Simulation summary

At the GGA-PBE level, Pt$_{2}$PdNiSi$_{4}$ [Pm, monoclinic] shows a volume of 14.5 Å³ per atom.

At the optB88-vdW level, lithium beryllium silicate [Pc, monoclinic] (uniaxially strained by +0.75% along [010]) shows a volume of 9.1 Å³ per atom. Experiment gives unstrained Li2BeSiO4 (Pc) a volume of 8.88 Å³/atom (diffraction).

According to MS2, normal spinel copper(II) gallate (remark: not the ground state) has a largest spin moment on one atom of 0.648 μB.

At the DFT-LDA level, indium monotelluride [I4/mcm, tetragonal] shows a shear modulus (Hill average) of 17.51 GPa, a Young's modulus (Hill average) of 43.96 GPa, an elastic constant C11 of 45.26 GPa, an elastic constant C12 of 13.59 GPa, an elastic constant C13 of 23.74 GPa and an elastic constant C33 of 68.05 GPa.

At the r2SCAN meta-GGA level, AgAl3 [P4/mmm] (-3% biaxial strain in the (001) plane) shows a lowest optical phonon at the zone centre (negative if imaginary) of 80.06 cm⁻¹.

According to GGA-PBEsol, LaScHf$_{2}$O$_{7}$ [C2, monoclinic] has a volume of 15.5 Å³ per atom.

According to r2SCAN+rVV10, Li$_{2}$NbBiO$_{6}$ [R$\bar{3}$, rhombohedral] (remark: without LO-TO splitting) has a highest zone-center phonon frequency of 779 cm⁻¹.

According to SevenNet-0 (machine-learned potential), ordered Ba$_{0.5}$Ca$_{0.5}$ZrO$_{3}$ [Fm$\bar{3}$m, cubic] has a formation energy of -3.18 eV per atom.